C6H18Cl4N2Pt (P21/c): theory against experiment

Volume: calculated: r²SCAN+rVV10 10.04 Å³/atom | experiment: 10.65 Å³/atom (293 K, diffraction)